crystal, space group, case, experiment, method, atomic volume [Å3/atom]
Al₂B₄SbPAs₄, Cm, -, -, PBEsol, 16.7
CrS, P6₃/mmc, "(0001) biaxial strain, ε = +1.2%", unstrained CrS (P63/mmc): volume 14.81 Å³/atom (diffraction), MACE-MPA-0 (machine-learned potential), 14.6